| crystal | space group | theory | volume [Å³/atom] | measured |
|---|---|---|---|---|
| monoclinic CsCrP2Se4S3 | #5 | r²SCAN+rVV10 | 27 | - |
| trigonal Ir2Al3 | #164 | r²SCAN | 15 | - |
| tetragonal CaLa2Pd4Ga3 | #115 | r²SCAN | 21 | - |
| trigonal K3PdPu2O9 | #164 | r²SCAN | 14 | - |
| tetragonal RaIr2As2 | #139 | r²SCAN | 22 | - |
| orthorhombic Ti2V2Al3 | #65 | r²SCAN | 15 | - |
| CaCuMg14O16 | Pmmm | r²SCAN+U | 10 | - |
| monoclinic GaS2BrO8 | #12 | r²SCAN | 15 | - |
| orthorhombic Ca5Sn2As6 | #55 | r²SCAN+rVV10 | 26 | - |
| rhombohedral LiPb2InO6 | #146 | r²SCAN | 13 | - |
| orthorhombic RbCuMgS2 | #67 | r²SCAN+rVV10 | 24 | - |
| ErNiSi2 | Cmcm | r²SCAN | 16 | volume 15.99 Å³/atom (295 K, diffraction) |
| monoclinic Tl2USbTe4 | #10 | r²SCAN+rVV10 | 35 | - |
| monoclinic BaLaAlSe4 | #11 | r²SCAN+rVV10 | 29 | - |
| orthorhombic Ba4LaTa10O30 | #44 | r²SCAN | 14 | - |
| SiPN3 | Cc | r²SCAN | 11 | - |